Simulation summary

Calculations on rhombohedral YSc₂In₂N₅ (space group R3m) with GGA-PBEsol yield a formation energy of -1.1 eV per atom.

With PET-OMat-S (machine-learned potential), we obtain for tetragonal CoCuAl₃ (space group I4mm) (remark: doubtful: it relaxed to a cell whose proportions differ from the given one's by over 8%) a formation energy of -0.3 eV per atom.

With WC, we obtain for Ta2NbSbO10 (space group Cm) (remark: doubtful: it includes the strain energy of another functional's geometry) a formation energy of -2.4 eV per atom.

Calculations on cubic K₂CaPbCl₆ (space group Fm-3m) with GGA-PBEsol yield a formation energy of -1.8 eV per atom.

Calculations on trigonal GaSiO₃ (space group P-31m) with MACE-MPA-0 (machine-learned potential) yield a formation energy of -2.4 eV per atom.

Calculations on tetragonal Zr₂WAl₂ (space group P4/mbm) with HSE06 yield a formation energy of -0.3 eV per atom.

Calculations on AgKIn2O2 (space group Cm) with MS-PBEl (remark: doubtful: it includes the strain energy of another functional's geometry) yield a formation energy of -0.8 eV per atom.

Calculations on orthorhombic MgIn₂ZrN₄ (space group Pmm2) with LAK (remark: doubtful: it includes the strain energy of another functional's geometry) yield a formation energy of -0.7 eV per atom.

With optB88-vdW, we obtain for tetragonal Co₂FeSi (space group P4₂/mmc) (remark: doubtful: it includes the strain energy of another functional's geometry) a formation energy of -0.2 eV per atom. Measurements on Co2FeSi (Fm-3m) find a formation enthalpy of -154 kJ/mol (powder, 298 K, high-temperature direct synthesis calorimetry).

With OFR2, we obtain for rhombohedral CsNa₂Au₃Sb₂ (space group R-3m) (remark: doubtful: it includes the strain energy of another functional's geometry) a formation energy of -0.4 eV per atom.

Calculations on orthorhombic Pt₅Al (space group Cmmm) with r2SCAN+SOC (remark: doubtful: it includes the strain energy of another functional's geometry) yield a formation energy of -0.5 eV per atom.

With LDA, we obtain for Pd2GeSi (space group Pmma) (remark: doubtful: it includes the strain energy of another functional's geometry) a formation energy of -0.5 eV per atom.

With LDA, we obtain for tetragonal Ti₄MnPd₃ (space group P4/mmm) a formation energy of -0.5 eV per atom.

With GGA-PBEsol, we obtain for orthorhombic Rh₂Ni₃ (space group Immm) a formation energy of 0.1 eV per atom.

With GGA-PBEsol, we obtain for monoclinic Sn₂Hg₂SeTe₃ (space group C2/m) a formation energy of -0.2 eV per atom.

Calculations on tetragonal Cu₄Ag₅ (space group I4/mmm) with SevenNet-0 (machine-learned potential) yield a formation energy of 0.1 eV per atom.